Calculated properties

| Crystal | Symmetry | Case | Method | Result | lab value |
|---|---|---|---|---|---|
| Al4InBSb6 | #156 | - | SevenNet-0 (machine-learned potential) | elastic modulus C44 8.23 GPa; Hill-averaged Poisson ratio 0.384; Vickers hardness predicted by an empirical model 1.825 GPa; polycrystalline P-wave velocity 3.733 km/s; polycrystalline transverse sound velocity 1.621 km/s; θ_D from elastic constants 177.4 K | - |
| Cd3MgSeS3 | #160 | - | MACE-MPA-0 (machine-learned potential) | cell volume per atom 26.4 A^3/atom | - |
| Ge6Se2Te3S | #5 | on the lattice of Sn6Se2Te3S | DFT (PBEsol) | lowest zone-centre optic mode frequency (negative when imaginary) -87.51 1/cm | - |
| ordered MgSe0.5Te0.5 | #122 | at 3 GPa | DFT (PBEsol) | lowest zone-centre optic mode frequency (negative when imaginary) 47.31 1/cm; average lattice thermal conductivity at 300 K 3.850 W/(m·K); κ_lat ⊥ c at 300 K 3.924 W/(m·K); lattice contribution to the c-axis thermal conductivity at 300 K 3.701 W/(m·K); average κ_L at 300 K (isotopically pure) 3.934 W/(m·K) | - |
| AlHf2C MAX phase | #194 | - | PET-OMat-S (machine-learned potential) | bulk elastic modulus 138 GPa | - |
| IrNbSi | #216 | - | PET-OMAD-S (machine-learned potential) | cell volume per atom 17.1 A^3/atom | IrNbSi (Pnma): volume 14.76 Å³/atom (diffraction) |
| ZrMo2CN2 | Imm2 | - | PET-OMat-S (machine-learned potential) | lowest zone-centre optic mode frequency (negative when imaginary) -123.2 1/cm | - |
| dicalcium silicate | #11 | - | r2SCAN meta-GGA | electron band mass 0.47 m0 | - |